Crystal	Space group	System	Method	Remark	Result	experiment
Ba4ZrSnO8	Cmmm	-	SCAN+rVV10	doubtful: it includes the strain energy of another functional's geometry	mixing energy relative to Ba₂ZrO₄ and Ba₂SnO₄ in the I4/mmm structure -8.242 meV per atom	-
GeSi₃	P4̄m2, no. 115	6 GPa	PBEsol	-	lattice constant a 3.813 Å; c 5.380 Å; mass density 3.330 g/cm3; nearest-neighbor distance averaged over all atoms 2.325 Å; d_min(Si–first shell) 2.316 Å; maximum distance from Si to its first-shell neighbors 2.351 Å	-
Sb₆S₃Se₂Te₄	Cm, no. 8	-	r2SCAN+D3(BJ)	without LO-TO splitting	highest phonon wavenumber at q = 0 (without LO–TO splitting) 247 cm⁻¹	-
Sn₂CuAuNi₄	Amm2, no. 38	-	r²SCAN	-	bulk resistivity at room temperature 14.4 uOhm cm	-
Zn₂SrF₆	C2/m, no. 12	-	SevenNet-0+D3(BJ) (machine-learned potential)	-	atomic volume 15.0 Å^3/atom	-
CuNi₇	Fm3̄m, no. 225	-	r²SCAN	-	magnetic moment per atom 0.58 μB/atom	-
PbO2	I41/amd	+3% biaxial strain in the (100) plane	WC	-	DOS near EF (about ±0.2 eV) 0.755 states/eV per atom	-
GaSe	Cm	-	r2SCAN+D3(BJ)	-	atomic volume 24.5 Å^3/atom	GaSe (P63/mmc): volume 24.24 Å³/atom (diffraction)
Rh₂Mn₂Ca₂As₃P	C2, no. 5	-	optB86b-vdW	doubtful: it includes the strain energy of another functional's geometry	mixing energy relative to CaMnRhP₂ and CaMnRhAs₂ in the I4̄m2 structure 1.271 meV per atom	-
InHg₂CuSe₄	Cm, no. 8	-	PBEsol	-	formation energy -0.28 eV per atom	-
InSr₃PO₃	P6₃/mmc, no. 194	-	HSE06	-	theoretical smallest direct gap 0.833 eV	-
CsTl2BiF6	R3	-	PBEsol	-	GH 5.17 GPa; E_VRH 14.21 GPa; stiffness matrix element C11 39.23 GPa; stiffness matrix element C12 30.43 GPa; stiffness matrix element C13 13.66 GPa	-
AlGaInP₃	Cc, no. 9	-	PBEsol	-	formation energy -0.39 eV per atom	-
ZnNbPt2	P4/mmm	-	HSE06	-	DOS near EF (about ±0.2 eV) 0.254 states/eV per atom; GH 102.1 GPa; E_VRH 264.1 GPa; stiffness matrix element C11 391.9 GPa; stiffness matrix element C12 96.86 GPa; stiffness matrix element C13 163.9 GPa	-
HfNbIn	I4mm	-	r²SCAN	-	resistivity–mean free path product in the basal plane 12.27 10⁻¹⁶ Ω m²; (ρλ)_c 18.12 10⁻¹⁶ Ω m²	-
ScSr₂O₄	I4/mmm, no. 139	-	rMS-RPBEl	doubtful: the average over energy may be far from the value at the Fermi level itself, and can even change the other way	DOS near EF (about ±0.2 eV) 1.235 states/eV per atom	-
Li2Nb2Se3S	P3m1	-	PBEsol	-	lowest ω_opt(Γ) (< 0 if imaginary) 49.24 cm⁻¹	-
In6BAs7	R3m	-	PBEsol	without LO-TO splitting	highest phonon wavenumber at q = 0 (without LO–TO splitting) 605 cm⁻¹	-
SrMg2PtSn	Fmm2	-	AM05	-	DOS near EF (about ±0.4 eV) 0.522 states/eV per atom	-
CaSr₃S₂O₂	P4/mmm, no. 123	-	PBEsol	-	atomic volume 21.6 Å^3/atom	-
ZnHg₂CdS₄	Amm2, no. 38	-	HSE06	-	atomic volume 24.3 Å^3/atom	-
CuCaO₂	P4/mmm, no. 123	-2% strain applied along the [100] axis	SevenNet-0 (machine-learned potential)	-	atomic volume 11.9 Å^3/atom	-
Ga₂MnBaGe	P4/mmm, no. 123	+2.4% biaxial (100) strain at constant perpendicular cell length	HSE06	-	DOS near EF (about ±0.2 eV) 0.317 states/eV per atom; E_strain 16.14 meV per atom; average in-plane normal stress (+ tensile, − compressive) 4.923 GPa	-
PbSrNa₂Cl₆	R3, no. 146	[112̄0]–[11̄00] shear strain: +1.12%	PBEsol	-	lowest ω_opt(Γ) (< 0 if imaginary) 60.27 cm⁻¹; direction-averaged optical dielectric constant 3.062; long-wavelength refractive index n∞ averaged over polarisation directions 1.750	-
GePTe₃	R3̄, no. 148	-	PET-OMAD-S+D3(BJ) (machine-learned potential)	-	atomic volume 25.3 Å^3/atom	-
Hf8Rh2AgAu	I4/mmm	-	TM	-	theoretical E_gap 0.00 eV	-
Cd3HgSTe3	P3m1	-1% uniaxial strain along [11-20]	LDA	-	E_strain 0.344 meV per atom; axial stress under uniaxial loading (tensile positive) -0.370 GPa	-
Al₂InLaN₄	I4̄, no. 82	in the YInAl₂N₄ lattice	HSE06	-	theoretical E_gap 2.37 eV	-
AlGaB₂As₄	Cm, no. 8	in the GaAlB₂P₄ lattice	r²SCAN	-	nearest-neighbor distance averaged over all atoms 2.087 Å; average distance from the As site to its first coordination shell 2.039 Å	-
Cu₂BaS₂	I4₁/amd, no. 141	(001) biaxial strain, ε = -3%	HSE06	-	theoretical smallest direct gap 2.657 eV	unstrained Cu2BaS2 (α, Pnma): band gap 2.3 eV
Mo₂LaSi₂N	I4/mmm, no. 139	-	r²SCAN	-	(ρλ)_c 102.7 10⁻¹⁶ Ω m²	-
ZnPdYGe₂	I4̄m2, no. 119	-	MACE-MPA-0 (machine-learned potential)	-	bulk elastic modulus 97 GPa	-